BiAsSb6Se12 (Pm), +0.5% biaxial strain in the (001) plane | PBE+D3(BJ) | volume: 26.1 Å³ per atom
ordered SrHf₀.₅Zr₀.₅O₃ (I4/m) | MACE-MPA-0+D3(BJ) (machine-learned potential) | volume: 13.9 Å³ per atom
BaFCl (F4̄3m), at 4 GPa | LDA | volume: 23.7 Å³ per atom; vs measured: BaFCl (P4/nmm) at ambient pressure: volume = 23.25 Å³/atom (diffraction)
MoZrCN (P4/mmm) | PBEsol | volume: 11.0 Å³ per atom
GeO₂ (P3₁21), at 6 GPa | PW91 | volume: 12.6 Å³ per atom; vs measured: GeO2 (P42/mnm) at ambient pressure: volume = 9.21 Å³/atom (diffraction)
SrZrO3 (P4mm) | r2SCAN | volume: 14.3 Å³ per atom; vs measured: SrZrO3 (Pnma): volume = 13.79 Å³/atom (diffraction)
ordered Ta₀.₂₅Nb₀.₇₅As₀.₅P₀.₅ (Cm), +1.6% uniaxial strain along [100] | PET-OMat-S (machine-learned potential) | volume: 17.1 Å³ per atom
TiVGe₂ (R3̄m) | r2SCAN | volume: 16.4 Å³ per atom
ordered Hf₀.₇₅Zr₀.₂₅O₂ (Amm2) | PET-OMat-S+D3(BJ) (machine-learned potential) | volume: 11.1 Å³ per atom
3R-NbS₂ | LDA | volume: 18.1 Å³ per atom
Pb₂SnSe₃ (Fmmm) | PET-OMAD-S (machine-learned potential) | volume: 27.8 Å³ per atom
Sr₂TiMnO₆ (P4/mmm) | PBEsol (remark: not the ground state) | volume: 11.5 Å³ per atom
HfWO₅ (Pmma), at 5 GPa | WC | volume: 12.2 Å³ per atom
LiBS₂ (P3m1), +1% uniaxial strain along [0001] | SevenNet-l3i5 (machine-learned potential) | volume: 15.2 Å³ per atom
IrCo₂ (P3m1), -2% biaxial strain in the (0001) plane | PET-OMat-S (machine-learned potential) | volume: 12.0 Å³ per atom
ordered In₀.₅Al₀.₅BP₂ (Amm2), -1% uniaxial strain along [001] | PBE | volume: 17.0 Å³ per atom
ordered Si₀.₅Ge₀.₅ (P6₃/mmc) | PET-MAD-S 1.6 (machine-learned potential) | volume: 17.7 Å³ per atom
Nb2Mo2SSe7 (P3m1), +0.8% uniaxial strain along [1-100] | PBE+D3(BJ) | volume: 20.2 Å³ per atom
1T-PdTe₂ | PBEsol | volume: 23.9 Å³ per atom; vs measured: volume = 23.90 Å³/atom (113 K, diffraction)
MgCd₂S₃ (P6₃mc), at 6 GPa | LDA | volume: 21.9 Å³ per atom
InTe (Pm3̄m) | PBE | volume: 29.3 Å³ per atom; vs measured: InTe (Fm-3m): volume = 29.22 Å³/atom (diffraction)
Hf₂CoNi₂Si₄ (Imm2) | SCAN | volume: 15.0 Å³ per atom
Sc₃InGa₂N₆ (C2) | PBEsol | volume: 10.9 Å³ per atom
MoNbRu2 (P4/mmm) | PET-MAD-S 1.6 (machine-learned potential) | volume: 15.2 Å³ per atom
ordered Mg₂Hf₀.₅Ti₀.₅O₄ (P222₁) | MS2 | volume: 11.1 Å³ per atom
In2GaAl2Sb5 (Cm) | PBEsol | volume: 31.2 Å³ per atom
Ni₂Ge (P6₃/mmc) | PBE | volume: 12.1 Å³ per atom
Y₂Sc₂InN₅ (I4mm), -1% biaxial strain in the (001) plane | PBEsol | volume: 12.7 Å³ per atom
CuPt-ordered InAlP2 (R3m), -3% biaxial strain in the (0001) plane | PBE | volume: 22.5 Å³ per atom
ScTe₂Sb₃Se (R3m) | PBE | volume: 29.4 Å³ per atom
Zr₂NbN₃ (I4/mmm), +1.5% uniaxial strain along [001] | SevenNet-0 (machine-learned potential) | volume: 12.1 Å³ per atom
L11 PtCu | MEAM (force field) | volume: 13.8 Å³ per atom